Simulation summary

A sheet of CrNbS4 was studied in WC, where its magnetic moment equals 0.00 μB per atom.
Within GGA-PBE, CuCo7 in P4/mmm is found to have a magnetic moment of 1.43 μB per atom.
SrVS3 in P63/mmc (on the lattice of BaVS3) was studied in DFT-LDA, where its magnetic moment equals 0.15 μB per atom.
iron monoboride in Cmcm was studied in GGA-PBE, where its magnetic moment equals 0.69 μB per atom. As measured, FeB (Pnma) has a saturation moment per atom of 0.56 μB (extrapolated to 0 K).
Ni9Al2Ge in P4/mmm (+2.25% (100) biaxial strain, out-of-plane dimension fixed) was studied in r2SCAN meta-GGA, where its magnetic moment equals 0.19 μB per atom.
Mn2FeCo in Pmmm was studied in DFT-LDA, where its magnetic moment equals 1.53 μB per atom.
Within HSE06 hybrid DFT, ScCrFeCoO6 in R3 (shear strain of +0.75% between the [1-100] and [0001] directions) is found to have a magnetic moment of 0.80 μB per atom.
Within WC, fcc cobalt is found to have a magnetic moment of 1.63 μB per atom. As measured, it has a saturation moment per atom of 1.7 μB (close-packed cubic).
MgCd2CoO4 in Cm (-1.5% uniaxial strain along [001]) was studied in GGA-PBEsol, where its magnetic moment equals 0.00 μB per atom.
MnGe in P213 was studied in r2SCAN meta-GGA, where its magnetic moment equals 1.11 μB per atom. As measured, it has a saturation moment per atom of 1 μB (cubic B20 (FeSi type), ceramic, high-field magnetisation).
Within vdW-DF-cx, Fe6PtAu in P4/mmm is found to have a magnetic moment of 2.02 μB per atom.
Within GGA-PBEsol, Fe5Pt2Ni3 in P4/mmm (+1% (001) biaxial strain, out-of-plane dimension fixed) is found to have a magnetic moment of 1.62 μB per atom.
Within GGA-PBEsol, Mn2AuAl in P4/mmm (on the lattice of Mn2AuZn) is found to have a magnetic moment of 0.00 μB per atom.
MnTe2 in Pa-3 (on the lattice of RuTe2) was studied in HSE06 hybrid DFT, where its magnetic moment equals 1.14 μB per atom.
MgCo4O5 in P3m1 was studied in r2SCAN meta-GGA, where its magnetic moment equals 0.00 μB per atom.
manganese dichloride in C2/m was studied in DFT-LDA, where its magnetic moment equals 0.00 μB per atom.
Within GGA-PBE, PdNi3 in Cmmm (-1% uniaxial strain along [001]) is found to have a magnetic moment of 0.59 μB per atom. As measured, unstrained Ni0.75Pd0.25 (alloy, Fm-3m) has a saturation moment per atom of 0.59 μB.
Within r2SCAN meta-GGA, CsFeS2 in Immm (+1.5% uniaxial deformation along [010], cell otherwise fixed) is found to have a magnetic moment of 0.00 μB per atom.
Ca2TiCrO6 in P4/mmm was studied in GGA-PBEsol, where its magnetic moment equals 0.20 μB per atom.
Within GGA-PBE, Mn4GaAlC4 in C2/m (remark: not the ground state) is found to have a magnetic moment of 0.93 μB per atom.
Within GGA-PBEsol, MgNiFe4O8 in R3m (remark: not the ground state; doubtful: the cell isn't fully relaxed) is found to have a magnetic moment of 0.58 μB per atom. Experiment gives MgNiFe4O8 (alloy, Fd-3m) a saturation moment per atom of 0.2132 μB (nanostructure, 5 K, SQUID saturation magnetization).
BaMnSb2 in I4/mmm (+1% biaxial strain in the (001) plane) was studied in r2SCAN meta-GGA, where its magnetic moment equals 0.00 μB per atom.
V2Mn3CoGa2 in R3m was studied in GGA-PBE (remark: doubtful), where its magnetic moment equals 0.23 μB per atom.
ZrVS4 in P-3m1 was studied in DFT-LDA, where its magnetic moment equals 0.16 μB per atom.
FeZn3Ni3Ge in P4mm (fixed FeCo3Ni3Ge cell) was studied in PBE+rVV10L, where its magnetic moment equals 0.32 μB per atom.
Bi2CoNiO6 in P4mm was studied in DFT-LDA, where its magnetic moment equals 0.00 μB per atom.
Within vdW-DF-C09, Fe2RhCo in P4/mmm (shear strain of +3.38% between the [100] and [001] directions) is found to have a magnetic moment of 2.13 μB per atom.
Within DFT-LDA, CoPt in P6_3/mmc (ferromagnetic order) is found to have a magnetic moment of 1.07 μB per atom. As measured, CoPt (CuAu type, P4/mmm) has a saturation moment per atom of 1 μB (0 K, ordered state).
Within LDA+U, cobalt monoxide in I-4m2 (shear strain of +1.2% between the [110] and [001] directions) is found to have a magnetic moment of 0.00 μB per atom.
Within revPBE, NiAu in R-3m (-3% biaxial strain in the (0001) plane) is found to have a magnetic moment of 0.21 μB per atom.
TaCoIr in Imma was studied in AM05, where its magnetic moment equals 0.24 μB per atom.
Within optB88-vdW, MoSn2S6 in C2/m (ε_[100] = +1%, uniaxial) is found to have a magnetic moment of 0.07 μB per atom.